compound, symmetry, system, functional, remark, result, lab value
LaIn₂BiSe₄, "P2/m, No. 10", "neutral point defect v_Se (next to 2 Bi, 3 In and 1 La), simulation box of 32 atoms", LDA, -, calculated largest gap near E_F 0.449 eV; calculated highest occupied to lowest unoccupied eigenvalue gap 0.449 eV, -
Na₂ScCrSe₄, "P2/m, No. 10", "point defect As_Se (next to 1 Cr, 3 Na and 2 Sc), 1 of 16 replaced", GW (G0W0 from r²SCAN), doubtful, calculated largest gap near E_F 0.794 eV; calculated highest occupied to lowest unoccupied eigenvalue gap 0.794 eV, -
3R-CuInO₂, -, -, DD-r²SCANH, -, calculated largest gap near E_F 2.275 eV; calculated highest occupied to lowest unoccupied eigenvalue gap 2.275 eV, -
SiSTe, P-1, "Sb substituting for Si, 1 in 12", DD-PBE0, -, calculated largest gap near E_F 1.106 eV; maximum atom-resolved spin moment 0.220 μ_B, -
InGa₄P₄As, "R3m, No. 160", -, AM05, -, calculated largest gap near E_F 0.914 eV; calculated highest occupied to lowest unoccupied eigenvalue gap 0.914 eV, -
tetragonal rutile SnO₂, -, "point defect P_O, 12.5% P substitution", TASK, -, calculated largest gap near E_F 0.590 eV; calculated highest occupied to lowest unoccupied eigenvalue gap 0.590 eV, SnO2 (P42/mnm): band gap 3.7 eV (n-type)
Ag₃AsS₄, "I4̄2m, No. 121", "point defect Se_S, 1 of 32 replaced", HSE06, -, calculated largest gap near E_F 1.555 eV; calculated highest occupied to lowest unoccupied eigenvalue gap 1.555 eV, -
monoclinic NiWO₄, -, -, B3LYP, not the ground state, calculated largest gap near E_F 3.562 eV; calculated highest occupied to lowest unoccupied eigenvalue gap 3.562 eV; maximum atom-resolved spin moment 1.697 μ_B, "band gap 2.97 eV (wolframite), ordered moment 2.25 μB (single crystal, for Ni, single-crystal neutron diffraction)"
Ba₃MgTaNbO₉, "P3m1, No. 156", -, HSE06, -, calculated largest gap near E_F 4.514 eV; calculated highest occupied to lowest unoccupied eigenvalue gap 4.514 eV, -
Hf₄S₇Se, -, sheet, HSE06+SOC, -, calculated largest gap near E_F 1.696 eV; calculated highest occupied to lowest unoccupied eigenvalue gap 1.696 eV, -
K₂TlSbCl₆, "R3, No. 146", "neutral point defect v_Cl (site 1 of 2), simulation box of 30 atoms", HSE06, -, calculated largest gap near E_F 1.849 eV; calculated highest occupied to lowest unoccupied eigenvalue gap 1.849 eV; total spin magnetic moment of the cell 1 μ_B; maximum atom-resolved spin moment 0.402 μ_B, -
BaSiP₂O₈, "C2/m, No. 12", -, HSE06, -, calculated largest gap near E_F 7.378 eV; calculated highest occupied to lowest unoccupied eigenvalue gap 7.378 eV, -